Calculated properties

[PBE] hexagonal As1 I2 Sr2 Tl1 (P-6m2), neutral point defect V_As, (0001) biaxial strain ε = +0.75% (indexed on the ordered crystal's axes), 24 atoms per cell: maximum spin magnetic moment on a single atom = 0.013 μB
[LDA+U] La2TiBiO6 (R3): maximum spin magnetic moment on a single atom = 0.435 μB
[SCAN] CuAu-ordered InAlAs2, neutral point defect As_i, cell size N_atoms = 32: maximum spin magnetic moment on a single atom = 0.167 μB
[LDA] rhombohedral Ag1 Cr1 Te2 (R3m): maximum spin magnetic moment on a single atom = 3.339 μB
[HSEsol] hexagonal Mn1 Te1 (11-20) (P63/mmc), 8.3 Å slab (remark: not the ground state): maximum spin magnetic moment on a single atom = 4.410 μB
[vdW-DF] cubic Al6 Ca4 O13 (I-43m), point defect N_O (4-fold site), substitution level 1/26: maximum spin magnetic moment on a single atom = 0.914 μB
[PBEsol] tetragonal Mg1 Nb2 O6 (P-421m), point defect W_Nb (site 1 of 2), substitution level 1/8 (remark: doubtful): maximum spin magnetic moment on a single atom = 0.221 μB
[PBEsol] 1T-Li2MnO2: maximum spin magnetic moment on a single atom = 4.419 μB
[PBEsol] BeFeNiSi, (110) film, about 8 Å thick, with Ga for the outermost Be (remark: doubtful): maximum spin magnetic moment on a single atom = 0.260 μB
[LAK] CeLaH4 (R-3m): maximum spin magnetic moment on a single atom = 0.975 μB
[PBEsol] trigonal Cr1 N3 Ti2 (10-10) (P-3m1), 7.7 Å slab (remark: doubtful: the result may have an error that comes from the set-up or the analysis): maximum spin magnetic moment on a single atom = 1.572 μB
[PBEsol] orthorhombic Br2 Cr1 Ga1 S2 (Pmm2), 2D sheet, 2-layer stack: maximum spin magnetic moment on a single atom = 2.699 μB
[r2SCAN] hexagonal Cl9 Cr2 Rb3 (P63/mmc): maximum spin magnetic moment on a single atom = 2.901 μB
[r2SCAN] FeSi-type RuSi (P213), neutral Si-on-Ru antisite, 32-atom cell: maximum spin magnetic moment on a single atom = 0.001 μB
[PBE+U] Cl3 Cr1, 2D sheet: maximum spin magnetic moment on a single atom = 2.889 μB
[PBE+D3(BJ)] monoclinic S7 Se1 Sn4 (Pm), point defect N_S (site 7 of 7), substitution level 1/14: maximum spin magnetic moment on a single atom = 0.492 μB
[LDA] rhombohedral perovskite LaCrO3: maximum spin magnetic moment on a single atom = 2.694 μB [lab value: LaCrO3 (orthorhombic perovskite, Pnma): ordered moment 2.5 μB (for Cr, neutron diffraction)]
[LDA] L12 Fe3Ge (111), 6.3 Å slab: maximum spin magnetic moment on a single atom = 2.480 μB
[PBEsol] orthorhombic Al3 Co1 Ni1 Pt1 (010) (Amm2), 6.2 Å slab (remark: doubtful): maximum spin magnetic moment on a single atom = 0.000 μB
[PBE] tetragonal Ge2 Hf1 O8 Zr1 (I-4), neutral point defect V_Ge (site 1 of 2), cell size N_atoms = 24 (remark: doubtful): maximum spin magnetic moment on a single atom = 0.660 μB
[r2SCAN+rVV10] monoclinic Cr1 P2 Se8 V1 (C2), 2D sheet, layer number N = 1: maximum spin magnetic moment on a single atom = 2.911 μB
[PBEsol] hexagonal Gd2O3 (0001), 5.8 Å slab: maximum spin magnetic moment on a single atom = 6.877 μB
[RPBE] orthorhombic Au1 K1 Na2 O2 (Pnnm), neutral point defect V_K, cell size N_atoms = 24: maximum spin magnetic moment on a single atom = 0.127 μB
[PBE] tetragonal Fe1 O4 Sb1 (110) (I41md), 9.4 Å slab: maximum spin magnetic moment on a single atom = 2.679 μB
[PBE+U] orthorhombic Ni2 O8 Si1 Ti1 Zn2 (Imm2): maximum spin magnetic moment on a single atom = 1.792 μB
[PBEsol] In2CS (R3m), Ti substituting for In (4-fold site), 1 in 14: maximum spin magnetic moment on a single atom = 0.675 μB
[r2SCAN] rhombohedral Cr2 Ge1 Se6 Si1 (R3): maximum spin magnetic moment on a single atom = 3.208 μB
[BLYP] cubic Al3 B1 N4 (P-43m), point defect Co_B, substitution level 1/4: maximum spin magnetic moment on a single atom = 2.646 μB
[PBEsol] rhombohedral Bi2 Mn1 Te4 (R-3m): maximum spin magnetic moment on a single atom = 4.285 μB [lab value: ordered moment 4.04 μB (for Mn, 10 K, neutron powder diffraction)]
[PBE] orthorhombic Ge3 Na1 P3 (Pmc21), neutral point defect V_P (site 3 of 3), cell size N_atoms = 28 (remark: doubtful: the cell, or its vacuum, may be too small for this result): maximum spin magnetic moment on a single atom = 0.074 μB
[PBEsol] cubic Ge3 N4 (I-43d), neutral point defect V_N, cell size N_atoms = 28: maximum spin magnetic moment on a single atom = 0.106 μB
[WC] trigonal As5 Ga1 In5 Sb1 (P3m1), neutral point defect V_Ga, cell size N_atoms = 48: maximum spin magnetic moment on a single atom = 0.125 μB